formula	symmetry	case	method	computed band-gap energy [eV]	experiment
GeTiO4	No. 164	+2.25% uniaxial deformation along [11-20]	PBEsol0	5.40	-
AuNaC2N2	No. 148	under 5 GPa	PBEsol	0.30	-
NaCuO	I4/mmm	-	r²SCAN	1.48	-
Ge5C3	P-43m	-	BLYP	0.00	-
tantalum niobium carbide (TaNbC2)	No. 166	under biaxial strain of -1% in the (0001) plane	MS2	0.00	-
magnesium lead oxide (MgPbO2)	No. 129	+0.8% uniaxial deformation along [001]	WC	1.80	-
WSeTe	-	ultrathin sheet, both in-plane lattice constants changed by +1.2%	rev-vdW-DF2	1.24	-
cubic perovskite TiCdO3	No. 221	-	MS2	0.24	TiCdO3 (Pnma): band gap = 2.8 eV (powder, diffuse reflectance)
La3Cs3Si2Br4	No. 9	with the lattice vectors of Cs3La3Si2I4	HSE06@PBE	1.13	-
Al2Ga3P4As	No. 8	+1% uniaxial deformation along [001]	HSE06@PBE	2.10	-
cadmium mercury telluride (Cd2HgTe3)	No. 119	under biaxial strain of -2.4% in the (001) plane	r²SCAN	0.52	-
Hf2GeSiO8	R3m	-	HSE06@PBE	6.14	-
yttrium aluminum oxide (YAlO3)	No. 167	-	B3LYP+D3(BJ)-ATM	7.18	-
GaAlB4N6	No. 6	under biaxial strain of -3% in the (001) plane	HSE06@PBE	3.66	-
SnNbCaPbO6	No. 216	-	PBE	0.00	-
PbSnSi2O8	No. 47	-	HSE06@PBE	1.80	-
LaYO3	P3m1	-	GW (G0W0@PBEsol)	5.71	-
scandium gallium aluminum nitride (ScGaAl2N4)	No. 99	-2% uniaxial deformation along [100]	HSE06	1.82	-
Zn3SSeTe	No. 156	-	HSE06	1.40	-
BaCaTi2O6	P4/mmm	-	PBE	1.85	-
TiPbO2Te	No. 107	under 20 GPa	PBEsol	0.00	-
MoSSe	No. 187	+1% uniaxial deformation along [0001]	GW (G0W0@PBE)	1.14	MoSSe (P3m1): optical gap = 1.68 eV (film, 1 layer, photoluminescence)
Al5P2As3	R3m	+1% biaxial strain in the (0001) plane	PBE	1.47	-
AgBiPCl	Pmn21	-	revPBE+D3(BJ)	0.75	-